hexagonal Mn3Fe3Pb2 (P-6m2) by DFT (r2SCAN) → magnetic moment 2.0 Bohr magnetons per atom
cubic Sn3Sb2 (Pn-3m), +2% biaxial strain in the (001) plane by DFT (r2SCAN) (remark: doubtful: the k-mesh, or the interpolation on it, may be too coarse) → D(E) averaged from about 0.2 eV below to about 0.2 eV above EF 0.360 states/eV per atom
SnPb2SeTe2 (Imm2) by DFT-PBEsol (remark: doubtful: it includes the strain energy of another functional's geometry) → formation enthalpy -0.4 eV/atom
tetragonal scandium tantalate (ScTaO4) (P-4m2), at 10 GPa by DFT-PBE → electron effective mass m* 0.64 mₑ
MgGeO3 (P4mm) by DFT (LDA) (remark: doubtful) → directional harmonic mean hole mass ⟨1/mh*⟩⁻¹ 1.147 mₑ
cubic NiPt2 (Fm-3m) by PET-OMat-S (machine-learned potential) → formation enthalpy 0.2 eV/atom
HfZrO4 (P21/m), -0.5% uniaxial strain along [100] by DFT-PBEsol → volume 11 Å³/atom
cubic Cs2LiYF6 (Fm-3m) by DFT-PBEsol (remark: doubtful) → directional harmonic mean hole mass ⟨1/mh*⟩⁻¹ 1.548 mₑ
monoclinic TlGeVO5 (C2/c) by PBE+U → a-axis length 6.932 Å, cell parameter along the b axis 9.099 Å, length of lattice vector c 7.275 Å, cell angle beta (conventional cell) 114.6 degrees
orthorhombic SnGe3Si2N8 (Imm2) by SCAN → electron effective mass m* 0.24 mₑ
monoclinic Mg2Cd2CaZnO6 (Cm) by DFT (r2SCAN) → volume 14 Å³/atom
monoclinic In2GaAlN4 (Pc) by HSE06@PBE → calculated minimum direct energy gap 1.994 eV
orthorhombic ordered Sn0.25Si0.75 (Pmn21) by SevenNet-0 (machine-learned potential) → volume 24 Å³/atom
1T-tin(IV) sulfide, +3% biaxial strain in the (0001) plane by PBE+D3(BJ) → a-axis length 3.778 Å, length of lattice vector c 5.622 Å, density 4.369 g/cm³, mean nearest-neighbor separation 2.613 Å, min. S–1NN distance 2.613 Å, longest center-to-vertex distance in the S coordination polyhedron 2.613 Å; vs experiment: unstrained SnS2 (1T layered, P-3m1): a = 3.65, c = 5.9 Å; unstrained SnS2 (hexagonal, P-3m1): density 4.5 g/cm³
cubic CaTiO3 (Pm-3m) by DFT-PBEsol → calculated minimum direct energy gap 2.307 eV; vs experiment: CaTiO3 (orthorhombic perovskite, Pnma): smallest direct gap 3.5 eV (Gamma-Gamma, approximate)
Na2AgCuO4 (Amm2), +1% biaxial strain in the (100) plane by SevenNet-0 (machine-learned potential) → energy difference ΔE with respect to the unstrained lattice 0.738 meV/atom, mean in-plane stress (negative in compression) 0.768 GPa
orthorhombic Mg2Cd3ZnTe6 (C222), +0.5% uniaxial strain along [100] by DFT (r2SCAN) → a-axis length 6.489 Å, cell parameter along the b axis 19.34 Å, length of lattice vector c 6.423 Å, density 5.014 g/cm³, mean nearest-neighbor separation 2.753 Å, min. Te–1NN distance 2.670 Å
monoclinic Gd3CoAu (C2/m) by PBE+U → formation enthalpy -0.4 eV/atom
hexagonal CdIn2GeO6 (P-6m2), on the lattice of CuIn2GeO6 by DFT (LDA) → mean nearest-neighbor separation 1.929 Å, mean Cd-site bond distance (CN = 5) 2.060 Å
tetragonal ordered Hf0.5Ti0.5S2 (I-4m2), +0.5% biaxial strain in the (100) plane by DFT (r2SCAN) → energy difference ΔE with respect to the unstrained lattice 0.318 meV/atom, mean in-plane stress (negative in compression) 0.644 GPa
TaNbO5 (Pm), -2.25% uniaxial strain along [100], other dimensions held by DFT-PBE → mean nearest-neighbor separation 1.924 Å, min. O–1NN distance 1.870 Å, longest center-to-vertex distance in the O coordination polyhedron 2.197 Å
tetragonal BePbS2 (P4/mmm) by DFT-PBE → volume 21 Å³/atom
orthorhombic magnesium silicon nitride by SevenNet-0 (machine-learned potential) → formation enthalpy -1.2 eV/atom
rhombohedral SrAl2HfO6 (R32) by DFT (r2SCAN) → calculated VBM–CBM gap 4.2 eV